Simulation summary

AsIrPd5 in P4/mmm / SevenNet-0 (machine-learned potential) / cell volume per atom: 16.0 Å^3/atom
RbCO3 in R-3c / DFT (r2SCAN) / cell volume per atom: 20.2 Å^3/atom [experiment: RbCO3 (P21/c): volume 15.37 Å³/atom (diffraction)]